First-principles data

| crystal | symmetry | method | result | measured |
|---|---|---|---|---|
| Ag2MnCl6 | P-31m | r²SCAN+U | D_calc 4.02 g cm⁻³; density of states at the Fermi energy 0.376 per eV per atom | - |
| hexagonal TiNiGa | P-62m | DFT (r2SCAN) | G 51.2 GPa; Young's modulus E 139 GPa | - |
| orthorhombic Mn3Ti3O8 | Imm2 | r²SCAN+U | E_form -2.66 eV/atom | - |
| tetragonal AgPdF3 | I4/mcm | DFT (r2SCAN) | average volume per atom 14.1 Å³ per atom | - |
| orthorhombic MnPd2F6 | Cmmm | r²SCAN+U | site magnetic moment (max.) 4.22 Bohr magnetons; volume magnetization μ0M 0.00 T; energy of the lowest non-ferromagnetic order relative to the ferromagnetic state -76 meV per magnetic atom | - |
| orthorhombic CsAu (cesium auride) | Pnma | r²SCAN+rVV10 | average volume per atom 38.1 Å³ per atom | CsAu (Pm-3m): volume 38.60 Å³/atom (293 K, diffraction) |
| Ra2SiS4 | Pnma | r²SCANh | net spin moment 0.00 μB per atom | - |
| tetragonal CuZrF6 (copper(II) hexafluorozirconate) | I4/m | DFT (r2SCAN) | average volume per atom 15.8 Å³ per atom | - |
| trigonal GeO2 (germania) | P-3m1 | r²SCAN+U+rVV10 | average volume per atom 10.8 Å³ per atom | GeO2 (P42/mnm): volume 9.21 Å³/atom (diffraction) |
| cubic LiMgPdH6 | F-43m | DFT (r2SCAN) | net spin moment 0.00 μB per atom | - |
| K4BeP2 | C2/m | r²SCAN+rVV10 | D_calc 1.88 g cm⁻³; atomization energy per atom 2.56 eV/atom | - |
| orthorhombic (NH4)2B4O7·H2O | Fdd2 | r²SCAN+rVV10 | E_form -1.50 eV/atom | - |